Simulation summary

Calculations on hexagonal Ba2CrRuO6 in P63mc (transition: Curie) with PBE force theorem, mean field yield a mean-field Curie temperature by the force theorem of 981 K. Calculations on hexagonal NaCu2Mo2Cl9 in P-6 with r2SCAN meta-GGA yield an energy of formation of -1.14 eV/atom. Calculations on monoclinic Sc2BrCl2 in C2/m with r2SCAN meta-GGA yield an energy of formation of -1.86 eV/atom. Calculations on orthorhombic Mg2Cd2SeS3 in Pmc21 with r2SCAN+rVV10 yield a volume of 24.5 Å³/atom. With r2SCAN meta-GGA, we obtain for orthorhombic Sr2Ca2Mn3O9 in Imm2 a volume of 12.3 Å³/atom. Calculations on monoclinic CaY2ZrO6 in P21 with HSE06 hybrid DFT yield a calculated least direct gap of 6.31 eV. Calculations on CdFeF5 in C2/c with r2SCAN+U yield a calculated least direct gap of 3.49 eV. Calculations on cubic SmZn2 in Fd-3m with r2SCAN meta-GGA yield a volume of 19.4 Å³/atom. In the lab, SmZn2 (Imma) shows a volume of 21.01 Å³/atom (diffraction). Calculations on monoclinic KBa2OsO6 in P21/c with r2SCAN meta-GGA (remark: the magnetic order is undecided) yield a net moment of 0.10 μB/atom. Calculations on Re5BC2 in P3m1 with r2SCAN meta-GGA yield a bulk modulus of 410 GPa. Calculations on tetragonal Cs2HgSnS4 in I-42m with r2SCAN+rVV10 yield a volume of 29.9 Å³/atom. Calculations on CaZrTiO5 in Pmn21 with r2SCAN meta-GGA yield a bulk modulus of 38 GPa. Calculations on cubic LaMn4As12 in Im-3 with r2SCAN meta-GGA yield a net moment of 0.00 μB/atom. With r2SCAN+rVV10, we obtain for trigonal Bi4Te3 in P-3m1 a net moment of 0.00 μB/atom. Calculations on 1T-Li2NiO2 with r2SCAN meta-GGA yield a density of 4.20 g/cm³, an energy above competing phases of 30 meV/atom and a cohesive energy of 4.35 eV/atom. With r2SCAN+rVV10, we obtain for monoclinic WMoCl6 in C2/c a calculated least direct gap of 1.77 eV. Calculations on Cs3Co2Al4F21 in Cmcm with r2SCAN+rVV10 yield a net moment of 0.00 μB/atom. Calculations on GdPaPt2 in P21/m with r2SCAN meta-GGA yield an energy of formation of -1.13 eV/atom. With DFT (PBE), we obtain for Heusler LuCu2In in Fm-3m a volume of 17.7 Å³/atom. When LuCu2In (Fm-3m) is measured, the volume is 17.24 Å³/atom (diffraction). Calculations on CsCaBi in P4/nmm (temperature: 300, doping: 20) with scattering in proportion to the density of states in r2SCAN with spin-orbit coupling yield a Seebeck coefficient with 10²⁰ electrons per cm³ at 300 K, with scattering in proportion to the density of states of 9 μV/K and a Seebeck coefficient with 10²⁰ holes per cm³ at 300 K, with scattering in proportion to the density of states of 118 μV/K. Calculations on Lu6MnBi2 in P-62m with r2SCAN meta-GGA yield a largest atomic moment of 3.40 μB, a magnetisation of 0.03 T, a size of the spin polarisation at Fermi level of 40 % and a lead of parallel spins over the best other order of 13 meV per magnetic atom. With r2SCAN meta-GGA, we obtain for NaSbTe2 in P63mc a density of 5.23 g/cm³, an energy above competing phases of 6 meV/atom and a cohesive energy of 2.58 eV/atom. When NaSbTe2 (cubic, Fm-3m) is measured, the density is 5.24 g/cm³ (X-ray density, metastable, quenched). Calculations on rhombohedral CoMnO3 in R3c with r2SCAN+U yield a largest atomic moment of 2.71 μB, a magnetisation of 0.00 T and a lead of parallel spins over the best other order of -34 meV per magnetic atom. Experiment gives CoMnO3 (ilmenite, R-3) a saturation magnetisation of 0.161 T (298 K). Calculations on LiZrTiSi2 in P42/mnm with DFT (PBE) yield an energy of formation of -0.55 eV/atom.